DFT results

Crystal & Symmetry & System & Theory & Remark & Result & experiment \\
\hline
In2Te & Cmcm, #63 & - & HSE06 & without LO-TO splitting & highest-frequency Γ mode without LO–TO splitting 108 1/cm & - \\
HfZrV2Ge2 & I4mm & - & HISS & without LO-TO splitting & highest-frequency Γ mode without LO–TO splitting 307 1/cm & - \\
YNi2Zn & R-3m, #166 & - & HSE06 & - & density of electronic states g(E) within roughly 0.2 eV on either side of the Fermi level 0.455 states/eV per atom; average v_F 5.471 10⁵ m/s; Voigt–Reuss–Hill shear modulus 37.61 GPa; polycrystalline Young's modulus (Hill) 99.33 GPa; C11 173.7 GPa; C12 80.64 GPa & - \\
LiNbO3 & P4mm & - & sX-LDA & - & theoretical smallest direct gap 4.059 eV & LiNbO3 (R3c): smallest direct gap = 4.3 eV (single crystal, 298 K, direct transition) \\
LiCu6Ge & P-6m2, #187 & - & r2SCAN & - & room-temperature resistivity 9.2 μΩ cm & - \\
ditin trioxide (Sn2O3) & C2/m, #12 & +2% biaxial strain in the (001) plane & rVV10 & - & min. optical phonon freq. at Γ (imag. as negative) 58.07 1/cm & - \\
Na2GaAlO4 & I-4, #82 & - & PBEsol & - & atomic volume 12.6 Å³/atom & - \\
silicon(IV) sulfide (SiS2) & Ibam, #72 & - & PET-MAD-S 1.6 (machine-learned potential) & without LO-TO splitting & highest-frequency Γ mode without LO–TO splitting 617 1/cm & SiS2 (bulk chain structure of edge-sharing tetrahedra, Ibam): highest zone-centre phonon = 630 cm⁻¹ (Raman) \\
MgY3N & Pmmm, #47 & - & PBEsol & without LO-TO splitting & highest-frequency Γ mode without LO–TO splitting 394 1/cm & - \\
MgBe2SeS2 & Cc, #9 & +1.2% uniaxial strain along [001] & r2SCAN & - & min. optical phonon freq. at Γ (imag. as negative) 95.76 1/cm & - \\
Zn2Ge & Fm-3m, #225 & - & PET-MAD-S 1.6 (machine-learned potential) & - & atomic volume 17.8 Å³/atom & - \\
AuAg3 & P-6m2, #187 & - & PBEsol & - & room-temperature resistivity 2.6 μΩ cm & - \\